Task: estimate the PBE result for CdCu$_{4}$O$_{5}$ (Cm).
Answer: magnetization M 0.00 μB/atom

Q: What does PBE give for anatase TiO$_{2}$ ((001) biaxial strain, ε = -1.5%) (remark: without LO-TO splitting)?
A: The highest Γ-point phonon frequency is 631 cm-1.
As measured, unstrained TiO2 (anatase, I41/amd) has a highest zone-centre phonon of 639 cm⁻¹ (powder, Raman).